Simulation summary

formula & space group & system & theory & remark & computed band gap [eV] & lab value \\
\hline
niobium-germanium (Nb3Ge) & No. 223 & same cell size and shape as V3Ge & DFT-r2SCAN & - & 0.00 & unstrained Nb3Ge (phase not stated): band gap 0 eV (a metal, no gap) \\
WCoPtNi & No. 47 & +1.6% biaxial strain parallel to (001), zero out-of-plane strain & DFT-PBE & - & 0.00 & - \\
Ga4NP3 & P-4m2 & +4.5% shear strain between [100] and [001] & revPBE+D3(BJ) & - & 0.55 & - \\
MnFeNi6 & No. 123 & - & revPBE & - & 0.00 & - \\
RuCoPtAg & No. 47 & P = 3 GPa & DFT-PBEsol & - & 0.00 & - \\
rock-salt BaTe & Fm-3m & - & DFT-HSE06 & - & 1.96 & - \\
Ag2Ge2O3 & No. 166 & P = 6 GPa & DFT-PBE & - & 0.79 & - \\
Mg2CdZnO4 & No. 6 & -1% isotropic strain within the (001) plane & PBE0@PBE & - & 3.52 & - \\
Ge9Si & No. 160 & - & DFT-HSE06 & - & 0.89 & - \\
monoclinic hafnium dioxide & No. 14 & - & HSE06@PBE & - & 5.89 & band gap 5.7 eV (monoclinic) \\
BaSrRu2O6 & No. 44 & - & DFT-HSE06 & - & 0.00 & - \\
Sc2YAlO6 & R3 & - & DFT-HSE06 & - & 6.20 & - \\
InGaS2 & No. 186 & same cell size and shape as InGaSe2 & RPBE+D3 & - & 0.55 & - \\
Ga7AlP3As5 & Cm & - & WC & - & 0.87 & - \\
Ga2NAs & C2/m & - & revPBE & - & 0.00 & - \\
LaYCu2Sb4 & No. 99 & under uniaxial strain of +1.2% in the [100] direction & r2SCAN+rVV10 & - & 0.00 & - \\
Cs2AgGaCl6 & P-3m1 & +0.8% uniaxial strain along [0001] & HSE06@PBE & - & 3.87 & - \\
In3Ga2N5 & No. 160 & - & DFT-HSE06 & - & 0.90 & - \\
lanthanum tantalate (LaTaO4) & No. 36 & +3% isotropic strain within the (001) plane & DFT-PBE & - & 3.07 & - \\
Hf3TiO8 & No. 21 & - & r2SCANh & - & 4.32 & - \\
cubic germanium monotelluride & - & - & B3PW91 & doubtful: the step to a band edge, which was taken from another method's bands, may not hold here & 0.73 & GeTe (R3m): optical gap 0.8 eV (crystalline, approximate absorption edge, probably Burstein-shifted above the true gap) \\
InGaPAs & Cm & -0.75% uniaxial strain along [010] & revPBE & - & 0.50 & - \\
SrGe6N8 & No. 44 & - & HSE06@PBE & - & 4.22 & - \\
CdZn3O4 & No. 8 & same cell size and shape as MgZn3O4 & HSE06@PBE & - & 2.11 & CdZn3O4 (alloy, P63mc): band gap 2.46 eV (film, near-band-edge luminescence) \\
SrMgS2 & P4/mmm & on the lattice of SrMgSe2 & DFT-PBEsol & - & 1.19 & - \\
Mo2Se3Te & P3m1 & +2.4% biaxial strain in the (0001) plane, other dimensions held & DFT-r2SCAN & doubtful: the gap is so narrow that the bands may be crossed or inverted & 0.11 & Mo2Se3Te (alloy, P63/mmc): optical gap 1.42 eV (1 layer, photoluminescence peak) \\
B3 zinc(II) oxide & - & -2% isotropic strain within the (111) plane & PBEsol+D3(BJ) & - & 0.81 & unstrained ZnO (zinc blende, F-43m): band gap 3.27 eV \\
Mn2PdCo & No. 47 & - & DFT-r2SCAN & not the ground state & 0.00 & - \\
LiCuBr2 & No. 31 & same cell size and shape as LiCuCl2 & HSEsol & - & 3.01 & - \\
WSiC2 & No. 156 & +1.5% isotropic strain within the (0001) plane & PBEsol+SOC & - & 0.00 & - \\
Ca3PCl3 & No. 221 & shear strain of +3.6% between the [110] and [001] directions & HSE06@PBE & - & 2.75 & - \\
HfZrSn2Se8 & - & sheet & r2SCAN+rVV10 & - & 0.93 & - \\